crystal	symmetry	system	method	remark	result	lab value
Cu2HgSnTe4	I-42m	+3% biaxial strain in the (100) plane	HSE06 hybrid DFT	-	computed minimum direct band gap 0.172 eV	-
Pt₅Mo₃	Pmm2, #25	-	HISS	-	computed electronic band gap 0.00 eV	-
CoCa₈	Fm3̄m, #225	-1.5% uniaxial strain along [110]	HSE12s	doubtful	electronic density of states near the Fermi level (within about 0.2 eV) 0.618 states/eV per atom	-
Ni₄Co₂FeMn	Pmm2, #25	-4.5% biaxial strain in the (001) plane	WC	-	electronic density of states near the Fermi level (within about 0.2 eV) 1.046 states/eV per atom; spin polarization near the Fermi level -17.38 %; largest atomic spin magnetic moment 2.926 μ_B	-
Ca2Mg2SiGe	Cm	-	HSE06 hybrid DFT	-	E − E(Pmc21 ordering) 0.049 meV/atom	-
Co₅Pd₄	I4/mmm, #139	-	PBEsol+DMFT	-	largest persistent d-electron local moment in the paramagnet 1.616 μ_B; largest instantaneous d-shell moment m_inst 1.888 μ_B; effective mass enhancement 4.854	-
silver telluride	Cmcm, #63	-	PET-OMAD-S (machine-learned potential)	-	mean atomic volume 25.0 Å³ per atom	Ag2Te (P21/c): volume 22.56 Å³/atom (297 K, diffraction)
scheelite-type lead tungstate	-	-	DFT (PBEsol)	-	mean atomic volume 14.8 Å³ per atom	volume 14.99 Å³/atom (290 K, diffraction)
ordered TiSi₀.₅Ge₀.₅O₄	I4̄m2, #119	-	TPSS	-	mean atomic volume 10.4 Å³ per atom	-
Co₃Fe₃Mn	Fmm2, #42	-	MS-B86bl	-	net magnetization 2.36 μB/atom	-
RhGa	P213	-1% biaxial strain in the (001) plane	optPBE-vdW	-	computed electronic band gap 0.00 eV	-
SrMg2Pt4Si4	I-42m	at 5 GPa	r2SCAN meta-GGA	-	a-axis length 6.882 Å; lattice constant c 8.262 Å; crystallographic density Dx 8.732 g/cm3; average nearest-neighbour interatomic distance 2.431 Å; average nearest-neighbor distance at the 4-coordinate Pt site 2.404 Å	-
InKAs	C2/m, #12	-	r2SCAN meta-GGA	-	softest optical mode frequency at q = 0 (negative if unstable) 75.05 cm^-1	-
ZrGeSi2O8	Pm	-	DD-r2SCANH	-	computed electronic band gap 4.14 eV	-
ordered BaSn₁.₅Ge₀.₅	Imm2, #44	-	DFT-LDA	-	electronic density of states near the Fermi level (within about 0.2 eV) 0.481 states/eV per atom	-
Ni₅Fe	P4/mmm, #123	+2% biaxial strain in the (001) plane	DFT (PBEsol)	-	a-axis length 2.506 Å; lattice constant c 10.21 Å; crystallographic density Dx 9.041 g/cm3; average nearest-neighbour interatomic distance 2.452 Å; smallest first-neighbour distance of nickel 2.437 Å; longest center-to-vertex distance in the Ni coordination polyhedron 2.506 Å	-
AlB₅N₅P	P6̄m2, #187	-	DFT-LDA	-	computed electronic band gap 0.00 eV	-
C₅H₅N₃O	P1̄, #2	-	r2SCAN+D3(BJ)	-	mean atomic volume 9.3 Å³ per atom	volume 9.62 Å³/atom (122 K, diffraction)
PtNa₂S₂	Immm, #71	+1.6% uniaxial strain along [010], other dimensions held	optPBE-vdW	doubtful	CBM effective mass 0.43 mₑ	-
Tl₅Ti₄Sc	P4/mmm, #123	-	TM	-	spin polarization near the Fermi level 7.16 %; largest atomic spin magnetic moment 0.395 μ_B	-
V₃CuO₈	C2/m, #12	-0.5% biaxial strain in the (010) plane	r2SCAN+D3(BJ)	-	largest atomic spin magnetic moment 0.836 μ_B	-
Pd₈MoV	P4/m, #83	-	HSEsol	-	computed electronic band gap 0.00 eV	-
CAtN	R3m	-	HISS+SOC	-	computed minimum direct band gap 4.680 eV; mh* (harmonic average over directions) 0.817 mₑ	-
silver thiophosphate	I4̄2m, #121	-2% biaxial strain in the (001) plane	SCAN+rVV10	-	computed minimum direct band gap 1.738 eV	unstrained Ag3PS4 (Pmn21): optical gap 2.43 eV (at room temperature, by diffuse reflectance)